hexagonal Na3Bi (P63/mmc)
functional: r2SCAN+rVV10
computed smallest direct gap: 0.276 eV
experiment: Na3Bi (monolayer (single triple layer), (001) oriented, P63/mmc): band gap = 0.44 eV (monolayer, film, 5 K, scanning tunnelling spectroscopy)

YAg (Pm-3m)
functional: optB88-vdW
cell volume per atom: 24.0 A^3/atom
experiment: volume = 23.70 Å³/atom (diffraction)

monoclinic TaNbBi2O10 (Pm), at the lattice parameters of TaNbV2O10
functional: PBEsol
harmonic mean of the directional hole effective masses: 3.398 m_0

Ni3Sn2Bi2 (Cm), +2% uniaxial strain along [100]
functional: r2SCAN
density of states within about 0.2 eV of the Fermi energy: 0.494 states/eV per atom

berlinite aluminum phosphate
functional: PBE
remark: doubtful
harmonic mean of the directional hole effective masses: 3.958 m_0

cubic AgSbO3 (silver antimonate) (Fd-3m)
functional: HSE06
computed E_gap: 1.68 eV
experiment: optical gap = 2.3 eV (at room temperature, by spectroscopic ellipsometry, on a polished pressed pellet)

fcc iron
functional: SevenNet-l3i5 (machine-learned potential)
remark: not the ground state
Voigt–Reuss–Hill shear modulus: 68.81 GPa
modulus of elasticity (Hill average): 173.9 GPa
elastic modulus C11: 139.4 GPa
elastic modulus C12: 114.5 GPa
elastic modulus C44: 174.3 GPa
VRH Poisson's ratio: 0.264
experiment: Young's modulus = 120 GPa (austenite (fcc), 1185 K, dynamic technique), C11 = 154 GPa (γ (fcc), single crystal, 1428 K, adiabatic, approximate), C12 = 122 GPa (fcc, 1428 K), C44 = 77 GPa (γ (fcc), single crystal, 1428 K, adiabatic, approximate); Fe (α): Poisson's ratio = 0.29 (298 K, isotropic solid); Fe (α, Im-3m): shear modulus = 82 GPa (293 K)

trigonal HfSi3C2Ge2 (P3m1)
functional: PBE
cell volume per atom: 15.0 A^3/atom